{"formula": "ZnPb2S3", "sg": "Cmcm", "case": "at the lattice parameters of Pb2CdS3", "xc": "PBEsol", "calculated band gap [eV]": 0.34}
{"formula": "wurtzite BAs", "sg": "P63mc", "case": "at 16 GPa", "xc": "DD-RSH-CAM", "calculated band gap [eV]": 1.63, "experiment": "BAs (cubic (zinc blende), F-43m) at ambient pressure: band gap = 1.82 eV (single crystal, 300 K, UV-visible absorption)"}